DFT results

## La2FeAlO6 (P4/mmm), at 5 GPa
DFT (PBEsol) results
density of states within about 0.2 eV of the Fermi level: 0.249 states/eV per atom
spin polarisation near the Fermi level: -57.73 %

## trigonal Ge$_2$SbGaTe$_5$ (P3m1, No. 156), (0001) plane strained biaxially by +1%, remaining dimensions unchanged
rev-vdW-DF2 results
remark: doubtful
density of states within about 0.2 eV of the Fermi level: 0.266 states/eV per atom

## orthorhombic TiTaO$_4$ (Cmmm, No. 65)
DFT (PBEsol) results
density of states within about 0.2 eV of the Fermi level: 0.544 states/eV per atom
spin polarisation near the Fermi level: 42.65 %
largest spin moment on one atom: 0.387 μB

## monoclinic CoCu (C2/m, No. 12), +0.8% uniaxial strain parallel to [100]
DFT (PBE) results
remark: doubtful: the average over energy may be far from the value at the Fermi level itself, and can even change the other way
density of states within about 0.2 eV of the Fermi level: 1.010 states/eV per atom
mean Fermi velocity: 2.561 10⁵ m/s
spin polarisation near the Fermi level: -66.53 %

## orthorhombic AgInBi (Imm2, No. 44), +2% uniaxial strain parallel to [010]
WC results
density of states within about 0.2 eV of the Fermi level: 0.419 states/eV per atom
mean Fermi velocity: 9.451 10⁵ m/s

## cubic MgCrO$_3$ (Pm$\bar{3}$m, No. 221)
DFT (PBEsol) results
density of states within about 0.2 eV of the Fermi level: 0.707 states/eV per atom
spin polarisation near the Fermi level: 68.64 %
largest spin moment on one atom: 1.289 μB

## Zn4SSe3 (P4/mmm)
DFT (r2SCAN) results
remark: doubtful
density of states within about 0.2 eV of the Fermi level: 0.143 states/eV per atom

## tetragonal Sr$_2$Fe$_2$OS$_2$F$_2$ (I4/mmm, No. 139), +2% uniaxial deformation along [100], cell otherwise fixed
revTPSS results
density of states within about 0.2 eV of the Fermi level: 0.308 states/eV per atom
spin polarisation near the Fermi level: -68.62 %
largest spin moment on one atom: 3.488 μB
lab value: Sr2Fe2OS2F2 (I4/mmm): ordered moment = 3.3 μB (for Fe, give or take 0.1, taking the structure to be a non-collinear two-k one, at 12 to 20 K, by neutron diffraction, on a powder)

## monoclinic TaNb$_3$Se$_6$ (Pm, No. 6), -1% equibiaxial strain in (001)
PW91+SOC results
density of states within about 0.2 eV of the Fermi level: 0.416 states/eV per atom

## MoNbSe4 (P-6m2), at 8 GPa
DFT (PBEsol) results
density of states within about 0.2 eV of the Fermi level: 0.424 states/eV per atom

## hexagonal NbWSe$_4$ (P$\bar{6}$m2, No. 187), -1.5% uniaxial strain parallel to [1$\bar{1}$00]
DFT (PBE) results
density of states within about 0.2 eV of the Fermi level: 0.448 states/eV per atom

## hexagonal YGa$_2$ (P6/mmm, No. 191), +3% uniaxial deformation along [0001], cell otherwise fixed
DFT (LDA) results
density of states within about 0.2 eV of the Fermi level: 0.403 states/eV per atom
mean Fermi velocity: 6.474 10⁵ m/s
energy relative to the unstrained cell: 4.515 meV/atom
uniaxial stress, positive in tension: 2.932 GPa

## rhombohedral ScSbSTe$_2$ (R3m, No. 160)
DFT (LDA) results
remark: doubtful
density of states within about 0.2 eV of the Fermi level: 0.021 states/eV per atom

## rhombohedral Zr$_2$Nb$_3$C$_2$N$_3$ (R3m, No. 160)
AM05 results
density of states within about 0.2 eV of the Fermi level: 0.331 states/eV per atom

## InSbTe3 (R3m)
rev-vdW-DF2 results
remark: doubtful
density of states within about 0.2 eV of the Fermi level: 0.187 states/eV per atom

## trigonal GeHfCSn (P3m1, No. 156)
WC results
density of states within about 0.2 eV of the Fermi level: 0.558 states/eV per atom

## tetragonal HfTi$_4$N$_5$ (I4/m, No. 87), -2.4% uniaxial strain parallel to [100]
DFT (PBE) results
density of states within about 0.2 eV of the Fermi level: 0.420 states/eV per atom
energy relative to the unstrained cell: 9.322 meV/atom
uniaxial stress, positive in tension: -12.62 GPa

## hexagonal close-packed elemental rhodium
PW91 results
density of states within about 0.2 eV of the Fermi level: 1.748 states/eV per atom
mean Fermi velocity: 3.893 10⁵ m/s

## rhombohedral Ge$_2$ScGaTe$_5$ (R3m, No. 160)
DFT (LDA) results
density of states within about 0.2 eV of the Fermi level: 0.398 states/eV per atom

## marcasite FeTe2 (Pnnm)
DFT (LDA) results
density of states within about 0.2 eV of the Fermi level: 0.169 states/eV per atom

## hexagonal PdPtSi (P$\bar{6}$2m, No. 189)
LAK results
density of states within about 0.2 eV of the Fermi level: 0.169 states/eV per atom

## Mo2GaC MAX phase (P63/mmc), -2.4% uniaxial strain along [1-100], other dimensions held
DFT (PBEsol) results
density of states within about 0.2 eV of the Fermi level: 0.534 states/eV per atom
energy relative to the unstrained cell: 7.645 meV/atom
uniaxial stress, positive in tension: -8.006 GPa

## CuAl (Pm-3m), on the lattice of CuIn
RPBE results
density of states within about 0.2 eV of the Fermi level: 0.486 states/eV per atom
mean Fermi velocity: 9.802 10⁵ m/s

## cubic LiCrRu$_2$ (Fm$\bar{3}$m, No. 225)
PBE+SOC results
density of states within about 0.2 eV of the Fermi level: 0.826 states/eV per atom
mean Fermi velocity: 3.370 10⁵ m/s